Computed values

hcp lanthanum, biaxially strained by +0.8% in the (0001) plane | PET-OMat-S (machine-learned potential) | average volume per atom: 38.0 Å^3/atom [experiment: unstrained La (Fm-3m): volume = 37.03 Å³/atom (diffraction)]
As5Ga4In (I-4) | r2SCAN meta-GGA | average volume per atom: 23.9 Å^3/atom
RuNiSi4 (C2/m) | PET-OMat-S (machine-learned potential) | average volume per atom: 14.0 Å^3/atom
clausthalite (lead selenide), [110] axis strained uniaxially by +3% | GFN1-xTB (tight binding) | average volume per atom: 26.2 Å^3/atom [experiment: unstrained PbSe (Fm-3m): volume = 28.45 Å³/atom (120 K, diffraction)]
MoNbS3Se (P3m1), [1-100] axis strained uniaxially by +0.5% | GFN1-xTB (tight binding) | average volume per atom: 17.4 Å^3/atom
Hf2ZrSiO8 (I-4m2), -1.5% biaxial strain in the (001) plane | GGA-PBEsol | average volume per atom: 11.8 Å^3/atom
AgSn2 (P6/mmm), at 4 GPa | r2SCAN meta-GGA | average volume per atom: 22.8 Å^3/atom
AuC2GaMn6 (P4/mmm), biaxially strained by +1% in the (100) plane | SevenNet-l3i5 (machine-learned potential) | average volume per atom: 12.1 Å^3/atom
Hf2N4NbZr (Cmmm), [010] axis strained uniaxially by +1.2% | MACE-MPA-0 (machine-learned potential) | average volume per atom: 11.7 Å^3/atom
GaIn4Sb5 (Cm) | GGA-PBE | average volume per atom: 35.2 Å^3/atom
O6SnTiZn2 (R3) | GGA-PBEsol | average volume per atom: 10.9 Å^3/atom
Al2As2GaP (P3m1) | GGA-PBEsol | average volume per atom: 22.0 Å^3/atom
GeO2Sn (Imma) | GGA-PBE | average volume per atom: 17.2 Å^3/atom
CrN3Ti2 (P-3m1) | GGA-PBE | average volume per atom: 9.3 Å^3/atom
omega-zirconium (P6/mmm) | MEAM (force field) | average volume per atom: 23.4 Å^3/atom [experiment: Zr (Im-3m): volume = 23.72 Å³/atom (diffraction)]
YMnTeO6 (C2/c) | PBE+U | average volume per atom: 12.8 Å^3/atom
PbHgZn6S8 (P3m1) | PET-MAD-S 1.6 (machine-learned potential) | average volume per atom: 21.8 Å^3/atom
CaH2NSc (P-6m2) | PBE+D3(BJ) | average volume per atom: 18.0 Å^3/atom
IMn2P (R-3m) | GGA-PBEsol (remark: not the ground state) | average volume per atom: 17.3 Å^3/atom
rubidium fluoride (P63/mmc) | DFT-LDA | average volume per atom: 24.1 Å^3/atom [experiment: RbF (Fm-3m): volume = 22.43 Å³/atom (diffraction)]
PtVSi (F-43m) | PET-OMat-S (machine-learned potential) | average volume per atom: 15.9 Å^3/atom
purple plague (AuAl2) (Fm-3m) | GGA-PBEsol | average volume per atom: 18.0 Å^3/atom [experiment: volume = 18.00 Å³/atom (diffraction)]
AlN2Y (I41/amd) | PET-OMat-S (machine-learned potential) | average volume per atom: 12.0 Å^3/atom
ceria (CeO2), [110] axis strained uniaxially by -2% | GGA-PBE | average volume per atom: 13.6 Å^3/atom [experiment: unstrained CeO2 (Fm-3m): volume = 13.19 Å³/atom (295 K, diffraction)]
sylvanite AgAuTe4, [010] axis strained uniaxially by +0.75% | GGA-PBEsol | average volume per atom: 27.0 Å^3/atom [experiment: unstrained AgAuTe4 (P2/c): volume = 27.81 Å³/atom (diffraction)]
AuC4Rb4Rh (P-3m1) | optB88-vdW | average volume per atom: 26.2 Å^3/atom
O5PTa (C2/c), biaxially strained by -2.4% in the (100) plane | r2SCAN meta-GGA | average volume per atom: 12.1 Å^3/atom [experiment: unstrained O5PTa (P21/c): volume = 14.08 Å³/atom (diffraction)]
Al3ScN4 (P-43m), +1.6% uniaxial strain along [110] | PET-MAD-S 1.6+D3(BJ) (machine-learned potential) | average volume per atom: 11.4 Å^3/atom
O9Pb3Ti2Zr (Cmmm) | r2SCAN meta-GGA | average volume per atom: 13.0 Å^3/atom
Ge7Pb (Pmm2) | AM05 | average volume per atom: 25.3 Å^3/atom
Co3TaTi2 (Cm), [001] axis strained uniaxially by -2.4% | GGA-PBEsol | average volume per atom: 13.1 Å^3/atom
Br3Cl3K2Mo (R3m) | MACE-MPA-0 (machine-learned potential) | average volume per atom: 31.8 Å^3/atom